How well do first-principles methods describe PN4H8Cl (Pbcn)?

### Volume
| source | value | notes |
|---|---|---|
| r2SCAN+rVV10 | 9.76 Å³/atom | calculated |
| lab | 10.32 Å³/atom | diffraction |